We ran MACE-MPA-0 (machine-learned potential) on ordered InP0.5As0.25Sb0.25 (space group No. 160) and found that its cell volume per atom is 30 Å3/atom.
We ran PET-MAD-S 1.6 (machine-learned potential) on ordered Rb0.5Li0.5F (space group No. 15) (uniaxial strain ∥ [100]: -1%) and found that its cell volume per atom is 15 Å3/atom. When unstrained Rb0.5Li0.5F (C2/c) is measured, the volume is 15.92 Å³/atom (diffraction).
When PtPdAu2 (space group No. 10) (uniaxial strain ∥ [100]: -1.5%) is calculated with EAM (force field), the cell volume per atom is 16 Å3/atom.
We ran DFT (PBE) on SnSiO4 (space group P21) and found that its cell volume per atom is 17 Å3/atom.